cubic MgY3C (magnesium yttrium carbide) (space group #221), on the lattice of MgY3O
functional: HSE06
remark: without LO-TO splitting
ω_max(Γ): 268 cm⁻¹

tetragonal intermetallic VPd2Au (space group #123)
functional: HISS+SOC
remark: without LO-TO splitting
ω_max(Γ): 282 cm⁻¹

orthorhombic MgPbTi2O6 (magnesium lead titanium oxide) (space group #25)
functional: PBEsol
remark: without LO-TO splitting
ω_max(Γ): 772 cm⁻¹

tetragonal ordered MgSn0.5Si0.5N2 (space group #121), at 8 GPa
functional: r2SCAN+D3(BJ)
remark: without LO-TO splitting
ω_max(Γ): 839 cm⁻¹

triclinic BaBS3 (space group #1)
functional: PBEsol
remark: without LO-TO splitting
ω_max(Γ): 941 cm⁻¹

chalcopyrite CuGaSe2 (space group I-42d), +2.25% biaxial strain in the (110) plane
functional: PBEsol
remark: without LO-TO splitting
ω_max(Γ): 234 cm⁻¹
lab value: unstrained CuGaSe2 (chalcopyrite, I-42d): highest zone-centre phonon = 273 cm⁻¹ (single crystal, E mode, Raman)

orthorhombic ordered In0.25Ga0.75Sb0.75As0.25 (space group #25), +1.5% uniaxial strain along [100]
functional: r2SCAN
remark: without LO-TO splitting
ω_max(Γ): 234 cm⁻¹

tetragonal intermetallic Mg2LaPt2 (space group #139)
functional: PBEsol
remark: without LO-TO splitting
ω_max(Γ): 332 cm⁻¹

orthorhombic intermetallic La2PtZn (space group #38)
functional: PET-OMAD-S (machine-learned potential)
remark: doubtful: it relaxed to a cell whose proportions differ from the given one's by over 8%; without LO-TO splitting
ω_max(Γ): 177 cm⁻¹

NiSi2 (space group Fm-3m)
functional: r2SCAN
remark: without LO-TO splitting
ω_max(Γ): 334 cm⁻¹

orthorhombic dicalcium silicate (Ca2SiO4) (space group #55)
functional: PBEsol
remark: without LO-TO splitting
ω_max(Γ): 854 cm⁻¹

monoclinic Cs2Al2P2S (space group #12), -1% biaxial strain in the (001) plane
functional: HSE12s+SOC
remark: without LO-TO splitting
ω_max(Γ): 453 cm⁻¹

cubic intermetallic KBaHgBi (space group #216)
functional: PBEsol
remark: without LO-TO splitting
ω_max(Γ): 120 cm⁻¹

monoclinic ordered Cd0.75Zn0.25Se0.75Te0.25 (space group #8), at 4.5 GPa
functional: r2SCAN
remark: without LO-TO splitting
ω_max(Γ): 220 cm⁻¹

tetragonal CuAl3As2Se2 (space group #115)
functional: r2SCAN
remark: without LO-TO splitting
ω_max(Γ): 404 cm⁻¹

tetragonal B2NP (space group #115), at 2 GPa
functional: GFN1-xTB (tight binding)
remark: without LO-TO splitting
ω_max(Γ): 916 cm⁻¹

trigonal ZnSbAs (space group #156), on the lattice of HgSbAs
functional: PBEsol
remark: without LO-TO splitting
ω_max(Γ): 133 cm⁻¹

MoPtO4 (space group I41md)
functional: r2SCAN
remark: without LO-TO splitting
ω_max(Γ): 697 cm⁻¹

tetragonal LaIr2B2N (space group #139), +0.8% uniaxial strain along [001]
functional: PBEsol
remark: without LO-TO splitting
ω_max(Γ): 1092 cm⁻¹

monoclinic CuAgCdSnS2Te2 (space group #5)
functional: rev-vdW-DF2
remark: without LO-TO splitting
ω_max(Γ): 270 cm⁻¹

cubic Rb2VMnF6 (rubidium vanadium manganese fluoride) (space group #225)
functional: SevenNet-0 (machine-learned potential)
remark: without LO-TO splitting
ω_max(Γ): 408 cm⁻¹

hexagonal intermetallic HfAu2 (space group #191)
functional: PBEsol
remark: without LO-TO splitting
ω_max(Γ): 172 cm⁻¹

Ru2C (space group Pnnm), on the lattice of Co2C
functional: PBEsol
remark: without LO-TO splitting
ω_max(Γ): 981 cm⁻¹

tetragonal boron phosphide (BP) (space group #136)
functional: GFN1-xTB (tight binding)
remark: without LO-TO splitting
ω_max(Γ): 819 cm⁻¹
lab value: BP (zinc blende, F-43m): highest zone-centre phonon = 794 cm⁻¹ (300 K, Raman scattering)